Calculations on SbSe [P6$_{3}$/mmc, no. 194] with PBEsol yield an E$_{form}$ of -0.03 eV per atom.
Calculations on CuMg$_{3}$O$_{4}$ [Pm$\bar{3}$m, no. 221] (constrained to the Mg$_{3}$CdO$_{4}$ lattice) with PBEsol yield a net spin moment of 0.00 μ_B/atom.
Calculations on Cu$_{2}$AgNi [P2$_{1}$/m, no. 11] with LDA+SOC yield a DOS within ~0.2 eV of E$_{F}$ of 0.523 states/eV per atom.
With PET-OMat-S (machine-learned potential), we obtain for CdZnTe2 [R3m] (-1% biaxial strain in the (0001) plane) a strain energy of 1.524 meV atom⁻¹ and an average in-plane stress (σ$_{xx}$ + σ$_{yy}$)/2 (tensile > 0) of -0.758 GPa.
Calculations on In2SeS [P-6m2] with PBE+D3(BJ) yield a wavenumber of the lowest-lying optical phonon at the Brillouin zone centre (negative if imaginary) of 18.91 1/cm.
With PBE+U, we obtain for Heusler TmAu2In [Fm-3m] a net spin moment of 0.26 μ_B/atom.
When unstrained NbN (P-6m2) is measured, the volume is 10.44 Å³/atom (diffraction). With r2SCAN, we obtain for WC-type niobium nitride (-1.6% isotropic strain within the (0001) plane) a V/N of 10.6 A^3/atom.
Calculations on MnTlO$_{3}$ [P6$_{3}$cm, no. 185] with PBE+U yield a V/N of 13.1 A^3/atom.
Calculations on palladium silicide (Pd$_{2}$Si) [P6$_{3}$/mmc, no. 194] with r2SCAN yield a DOS within ~0.2 eV of E$_{F}$ of 0.402 states/eV per atom.
When Sb (Pm-3m) is measured, the volume is 31.55 Å³/atom (diffraction). Calculations on antimony (Sb) [R$\bar{3}$m, no. 166] (P21/m starting geometry) with PBE+D3(BJ) yield a V/N of 28.7 A^3/atom.
Calculations on MoTiN$_{2}$ [P6$_{3}$/mmc, no. 194] (-1% isotropic strain within the (0001) plane) with PBE yield a wavenumber of the lowest-lying optical phonon at the Brillouin zone centre (negative if imaginary) of 129.7 1/cm.
With SevenNet-l3i5 (machine-learned potential), we obtain for ScYLa$_{2}$O$_{6}$ [P3m1, no. 156] a c$_{11}$ of 151.3 GPa, a c$_{12}$ of 170.2 GPa, a c$_{13}$ of 91.71 GPa, a c$_{33}$ of 134.1 GPa and a c$_{44}$ of 49.03 GPa.
With PBEsol, we obtain for TaZr [Pm$\bar{3}$m, no. 221] a bulk modulus B of 141 GPa.
In the lab, CoF2 (P42/mnm) shows an ordered moment of 2.57 μB (for Co, at a low temperature). With LDA, we obtain for rutile-type cobalt(II) fluoride a highest spin moment of any atom of 2.643 Bohr magnetons.
With PBE, we obtain for SnIrO$_{4}$ [Cmmm, no. 65] (+2% isotropic strain within the (100) plane) a DOS within ~0.2 eV of E$_{F}$ of 0.471 states/eV per atom, a spin polarisation near the Fermi level of -10.90 %, a highest spin moment of any atom of 0.331 Bohr magnetons, a strain energy of 14.03 meV atom⁻¹ and an average in-plane stress (σ$_{xx}$ + σ$_{yy}$)/2 (tensile > 0) of 9.338 GPa.
As measured, Cu3N (Pm-3m) has a formation enthalpy of 17.78 kcal/mol, or 0.1928 eV/atom (298 K). With r2SCAN, we obtain for copper nitride (Cu$_{3}$N) [P6$_{3}$22, no. 182] (remark: doubtful: it includes the strain energy of another functional's geometry) an E$_{form}$ of 0.38 eV per atom.
Calculations on B2 RhAl [Pm-3m] with LDA yield a V/N of 12.8 A^3/atom.
With LAK, we obtain for MnWSb2 [P-3m1] (at 4.5 GPa) a net spin moment of 0.85 μ_B/atom.
Calculations on an atomically thin sheet of GaSBr with PBE yield an E$_{vac}$ − E$_{VBM}$ of 6.23 eV.
With PET-MAD-S 1.6 (machine-learned potential), we obtain for AlGaScN$_{3}$ [P3m1, no. 156] a bulk modulus B of 236 GPa.
Calculations on Ag$_{3}$LiBr$_{4}$ [C2/m, no. 12] with PBE yield a calculated E$_{g}$^dir of 1.247 eV.
Calculations on SnMg$_{3}$Se$_{2}$Te$_{2}$ [Pmmm, no. 47] (+2.25% uniaxial deformation along [001], cell otherwise fixed) with PBEsol yield a calculated electronic band gap of 0.00 eV.
Calculations on BiSbSe2 [P3m1] with PBE (remark: doubtful: it includes the strain energy of another functional's geometry) yield an E$_{form}$ of -0.27 eV per atom.
Calculations on SnPb$_{3}$Se$_{2}$Te$_{2}$ [Pmmm, no. 47] with r2SCAN yield a lattice parameter along the a axis of 4.483 Å, a unit-cell edge length b of 6.325 Å, a lattice constant c of 8.969 Å, a mass density of 7.531 g/cm³ and a mean distance to the closest neighbouring atom of 3.152 Å.
With PBEsol, we obtain for Sn4Se5S3 [Cm] (-2% biaxial strain in the (010) plane) a calculated E$_{g}$^dir of 0.315 eV.
Calculations on a sheet of ZrSnS4 (on the lattice of TiSnS4) with PBEsol yield an electron work function of 6.27 eV.
With PBE, we obtain for Zn$_{2}$Hg$_{4}$Se$_{3}$Te$_{3}$ [Pm, no. 6] a calculated electronic band gap of 0.00 eV.
With PBEsol, we obtain for Zr$_{3}$HfC$_{4}$ [Pm$\bar{3}$m, no. 221] a DOS within ~0.2 eV of E$_{F}$ of 0.134 states/eV per atom.
Calculations on Pt4Ni2Ge2Si [Amm2] with PBEsol yield a V/N of 13.9 A^3/atom.
In experiments on unstrained SnS2 (CdI2 type, P-3m1), a = 3.649, c = 5.902 Å (single crystal, X-ray diffraction). In experiments on unstrained SnS2 (berndtite, P-3m1), the density is 4.5 g/cm³ (synthetic). With PBE+D3(BJ), we obtain for 2H-tin disulfide (ε_[1$\bar{1}$00] = +1%, uniaxial) a lattice parameter along the a axis of 3.693 Å, a lattice constant c of 5.779 Å, a mass density of 4.475 g/cm³, a mean distance to the closest neighbouring atom of 2.582 Å, a shortest S–neighbor distance in the first coordination shell of 2.582 Å and a distance from sulfur to the furthest atom in its first coordination sphere of 2.596 Å.
Calculations on ZrSiC$_{2}$ [P3m1, no. 156] with PET-MAD-S 1.6 (machine-learned potential) yield a V/N of 13.3 A^3/atom.
Calculations on Ti$_{3}$HfO$_{8}$ [Cm, no. 8] (-1.2% isotropic strain within the (010) plane) with GFN1-xTB (tight binding) yield a strain energy of 1.961 meV atom⁻¹ and an average in-plane stress (σ$_{xx}$ + σ$_{yy}$)/2 (tensile > 0) of -2.462 GPa.